AcLaTl2Se4 (space group P2/m) by optB86b-vdW (remark: doubtful) -> electron effective mass 1.19 m_e
Cd1 Mg1 O2 (space group R3m, No. 160), under biaxial strain of +1.2% in the (0001) plane by HSE06 -> calculated Eg^dir 2.169 eV
stannite Ag2CoSnS4, under biaxial strain of +1.6% in the (100) plane by r2SCAN+rVV10 -> highest spin moment of any atom 2.440 μ_B
Hf2 Se1 Si2 Te1 (space group P4mm, No. 99) by sX-LDA -> calculated bandgap energy 0.0 eV
Li4CaSb2 (space group R-3m) by LDA -> electron effective mass 0.36 m_e
Ba1 Sr1 (space group P6_3/mmc, No. 194) by r2SCAN+SOC -> volume per atom 61 Å3/atom
delafossite ScCuO2 (space group R-3m, No. 166), uniaxially strained by -2.4% along [1-100] by HSE06 -> calculated bandgap energy 3.5 eV; vs measured: unstrained ScCuO2 (3-layer polytype, R-3m): optical gap 3.88 eV (powder, UV-vis absorption spectra)
Ga3AlPAs3 (space group Pmm2), +1.5% biaxial strain in the (001) plane by r2SCAN -> cell length a 4.033 angstrom, lattice parameter b 4.034 angstrom, length of lattice vector c 11.07 angstrom, crystal density 4.535 g/cc, average nearest-neighbor distance 2.439 angstrom, minimum distance from Ga to its nearest neighbors 2.411 angstrom